With PET-OMat-S (machine-learned potential), we obtain for monoclinic Pt₃LiPd (space group P2/m) a V/N of 14.9 Å³ per atom.

With PET-OMat-S (machine-learned potential), we obtain for wurtzite MgS (-1.6% equibiaxial strain in (0001)) a V/N of 22.7 Å³ per atom. As measured, unstrained MgS (Fm-3m) has a volume of 17.61 Å³/atom (diffraction).

With r2SCAN, we obtain for trigonal LaLuAl₂O₆ (space group P3̄m1) (+1.5% equibiaxial strain in (112̄0)) a V/N of 12.5 Å³ per atom.

Calculations on orthorhombic AgMnO₂ (space group Cmcm) (+3% equibiaxial strain in (001)) with MACE-MPA-0 (machine-learned potential) yield a V/N of 14.1 Å³ per atom.

Calculations on TaSbMo2O11 (space group R3m) with PET-OMat-S+D3(BJ) (machine-learned potential) yield a V/N of 15.6 Å³ per atom.

Calculations on orthorhombic ordered Si₀.₅Sn₀.₅ (space group Imm2) (-1.2% equibiaxial strain in (001)) with PBE yield a V/N of 27.4 Å³ per atom.

With PBE, we obtain for hexagonal TaC (space group P6̄2m) a V/N of 12.2 Å³ per atom. In the lab, TaC (Fm-3m) shows a volume of 11.04 Å³/atom (diffraction).

Calculations on rhombohedral Ta₅Ti₂C₆Si (space group R3m) with SevenNet-l3i5 (machine-learned potential) yield a V/N of 11.8 Å³ per atom.

Calculations on wurtzite CdTe (space group P6₃mc) with PBE yield a V/N of 35.9 Å³ per atom. Experiment gives CdTe (F-43m) a volume of 34.01 Å³/atom (diffraction).

Calculations on orthorhombic AuAgSn₈ (space group C222) with PBEsol yield a V/N of 24.8 Å³ per atom.

Calculations on β-Si₃N₄ (initialized in the P63 phase) with vdW-DF2 yield a V/N of 11.1 Å³ per atom. In the lab, it shows a volume of 10.39 Å³/atom (150 K, diffraction).

With PET-OMat-S (machine-learned potential), we obtain for rhombohedral Ag₃Au₃Pb₂ (space group R3m) a V/N of 20.8 Å³ per atom.

With PBEsol, we obtain for GaN a V/N of 11.8 Å³ per atom. As measured, GaN (P63mc) has a volume of 11.52 Å³/atom (diffraction).

Calculations on Al4P3N (space group P-43m) with PET-MAD-S 1.6 (machine-learned potential) yield a V/N of 17.5 Å³ per atom.

Calculations on trigonal ordered Sn₀.₂₅Si₀.₇₅O₂ (space group P3) with SevenNet-l3i5 (machine-learned potential) yield a V/N of 18.0 Å³ per atom.

Calculations on NaCl-type LaAs (under 4 GPa) with r2SCAN yield a V/N of 28.3 Å³ per atom. In experiments on LaAs (Fm-3m) at ambient pressure, the volume is 28.72 Å³/atom (diffraction).

With vdW-DF-cx, we obtain for monoclinic Na₄RuIrO₆ (space group C2) (under 4 GPa) a V/N of 10.9 Å³ per atom.

With SevenNet-0 (machine-learned potential), we obtain for orthorhombic PbBi₂ZrO₆ (space group Pmm2) a V/N of 18.1 Å³ per atom.

Calculations on trigonal InAl₄GaN₆ (space group P3m1) with PBEsol yield a V/N of 11.4 Å³ per atom.

Calculations on α-quartz GeO₂ (under 4.5 GPa) with PBEsol yield a V/N of 12.3 Å³ per atom. In the lab, GeO2 (P3121) at ambient pressure shows a volume of 13.54 Å³/atom (298 K, diffraction).

With PBEsol, we obtain for hexagonal Zn₂SbI (space group P6̄m2) a V/N of 24.4 Å³ per atom.

With r2SCAN, we obtain for cubic Ca₂HfSnO₆ (space group Fm3̄m) (under 4.5 GPa) a V/N of 12.9 Å³ per atom.

With PBE, we obtain for tetragonal NdMn₉Si₄ (space group I4/mcm) a V/N of 12.9 Å³ per atom.

With PBEsol, we obtain for BaPbHf2O6 (space group P4/mmm) (+1.5% biaxial strain in the (110) plane) a V/N of 14.4 Å³ per atom.

With PBE, we obtain for trigonal ordered In₀.₅Ga₀.₅Sb (space group P3m1) a V/N of 33.2 Å³ per atom.

With PET-OMat-S (machine-learned potential), we obtain for tetragonal HfZr₂SiO₈ (space group P4̄m2) a V/N of 11.0 Å³ per atom.

With r2SCAN, we obtain for trigonal Cd₂HgSTe₂ (space group P3m1) a V/N of 32.0 Å³ per atom.

Calculations on wurtzite CdSe (space group P63mc) with PBEsol+D3(BJ) yield a V/N of 27.1 Å³ per atom. Experimentally, CdSe (P63mc) has a volume of 28.05 Å³/atom (diffraction).

Calculations on ScZnAlO4 (space group R3m) (-2% biaxial strain in the (0001) plane) with rigid-ion Morse (force field) yield a V/N of 10.4 Å³ per atom.

Calculations on cubic AgMgAuSn (space group F4̄3m) (under 1.5 GPa) with PBEsol yield a V/N of 18.6 Å³ per atom.

With PBE+U, we obtain for ErGdMn12P7 (space group P-6) a V/N of 12.8 Å³ per atom.

With optB88-vdW, we obtain for trigonal PtZnGe₂ (space group P3̄m1) a V/N of 18.8 Å³ per atom.